Crystal, Symmetry, System, experiment, Functional, Remark, Result
RuSiAsP, "Pnma, no. 62", -, -, DFT (r2SCAN), -, formation energy -0.43 eV/atom
ScAg3Hg2 (31-1) surface, "P2_1/m, no. 11", -, -, DFT (r2SCAN), -, surface energy per unit area 0.93 J/m2
BiHf15Zr7Ge7O60, Cm, -, -, DFT (r2SCAN), -, calculated density 8.38 g/cc; decomposition energy ΔEd (compound minus competing phases) 24 meV atom⁻¹; atomisation energy per atom 6.95 eV/atom; DOS(EF) 0.00 per eV per atom
Ga4Al5Sb9, C2, interstitial H, -, "r²SCAN+rVV10, against HSE06's band edges", -, donor level below the CBM 1.05 eV; acceptor level above the VBM 0.43 eV; depth ΔE of the deepest defect level from the closer of Ec and Ev 0.43 eV; formation energy of H_i⁺ at the VBM 1.50 eV
anatase-type ZrO2, I41/amd, compare: structure, "ZrO2 (P21/c): volume = 11.74 Å³/atom (diffraction), formation enthalpy = -1101 kJ/mol (at 298.15 K)", RPBE, -, RPBE equilibrium volume 14.85 Å3/atom; RPBE enthalpy of formation ΔHf at 0 K -3.259 eV/atom
Sr8Zn15SiP16, "P3m1, no. 156", -, -, LAK, -, calculated density 4.32 g/cc; decomposition energy ΔEd (compound minus competing phases) 62 meV atom⁻¹; DOS(EF) 0.10 per eV per atom
Li13W15N28, R-3, -, -, DFT (r2SCAN), the magnetic order is undecided, largest site-resolved magnetic moment 0.16 μ_B; net magnetization 0.00 T; abs((N_↑ − N_↓)/(N_↑ + N_↓)) at EF 0.00 %; ferromagnetic stabilization energy relative to the lowest competing magnetic order -1 meV per magnetic atom
Mg2CdZn2S5, "P2_1, no. 4", -, -, hybrid DFT (HSE06), -, hole Fermi surface complexity factor (HSE06) 1.3; hole mass mh along the lowest-mass direction with the HSE06 hybrid functional 1.52 m0; HSE06-calculated hole mass mh along the highest-mass direction 1.68 m0; minimum vertical separation between the two highest valence bands near the VBM (HSE06) 0.01 eV; assured p-type complexity factor at the HSE06 level 1.3; assured valence-band density of states effective mass at the HSE06 level 1.93 m0
LiSrAs, Pnma, (001) surface, -, r²SCAN+rVV10, -, surface energy per unit area 0.86 J/m2
Y4Rh3Pt9, "R-3, no. 148", -, -, DFT (r2SCAN), -, average volume per atom 18.0 Å3/atom
YBiS3, "Pnma, no. 62", -, -, r²SCAN+rVV10, -, bulk modulus K 60 GPa
LiGaO2, I41/amd, interstitial H, -, the study of a defect in HSE06 (with r²SCAN+rVV10's lattice and size correction), -, "Hi donor depth below the CBM, calculated with the HSE06 hybrid functional 0.48 eV; HSE06 acceptor ionisation energy of the defect, measured from the top of the valence band 4.95 eV; HSE06 trap depth of the deepest defect level, relative to the nearest band edge 0.48 eV; HSE06 ΔE_form(H_i, q = +1) at the top of the valence band with the chemical potential taken from H2 gas -1.49 eV"